First-principles data

We ran HSE06+SOC on a neutral B vacancy (3-fold site) in K3B6O10Cl (R3m) (60-atom cell) (remark: doubtful: the step to a band edge, which was taken from another method's bands, may not hold here) and found that its calculated maximum gap around the Fermi energy is 3.337 eV. We ran DD-RSH-CAM on Ru substituting for Fe in FePS (P21/c) (1 in 12) and found that its calculated maximum gap around the Fermi energy is 0.598 eV and its calculated HOMO-LUMO energy gap ΔEHL is 0.598 eV. When undoped FePS (arsenopyrite type, P21/c) is measured, the band gap is 0.25 eV (ceramic, thermal gap, from resistivity above 500 K, resistivity vs temperature). When a neutral zinc antisite on the mercury site in HgZn₂SSe₂ (No. 8) (36-atom cell) is calculated with DFT-HSE06, the calculated maximum gap around the Fermi energy is 1.511 eV and the calculated HOMO-LUMO energy gap ΔEHL is 1.511 eV. We ran DFT (LDA) on substitutional rhodium on the silicon site in chalcopyrite MgSiP₂ (1 in 10) and found that its calculated maximum gap around the Fermi energy is 0.457 eV and its calculated HOMO-LUMO energy gap ΔEHL is 0.000 eV. Measurements on undoped MgSiP2 (chalcopyrite, I-42d) find a band gap of 2.03 eV. When SrCaNI (No. 187) is calculated with DFT-HSE06, the calculated maximum gap around the Fermi energy is 3.040 eV and the calculated HOMO-LUMO energy gap ΔEHL is 3.040 eV. When a neutral sulfur vacancy defect (next to 3 Co and 1 Mg) in MgZnCo₄S₈ (No. 216) (28-atom cell) is calculated with GW (G0W0 from r²SCAN), the calculated maximum gap around the Fermi energy is 1.200 eV and the calculated HOMO-LUMO energy gap ΔEHL is 1.200 eV. We ran DD-r²SCANH on substitutional strontium on the tantalum site (site 1 of 2) in beta-BiTaO₄ (1 in 4) and found that its calculated maximum gap around the Fermi energy is 1.756 eV, its calculated HOMO-LUMO energy gap ΔEHL is 1.556 eV, its net μ_spin per cell is 1 Bohr magnetons and its maximum local spin moment is 0.246 Bohr magnetons. When undoped BiTaO4 (P-1) is measured, the band gap is 2.77 eV (powder, UV-visible diffuse reflectance). We ran HSE06+D3(BJ) on a neutral Cl vacancy (site 3 of 3) in C3Se2Cl4 (P21/m) (36-atom cell) and found that its calculated maximum gap around the Fermi energy is 2.110 eV, its calculated HOMO-LUMO energy gap ΔEHL is 2.110 eV, its net μ_spin per cell is 1 Bohr magnetons and its maximum local spin moment is 0.376 Bohr magnetons.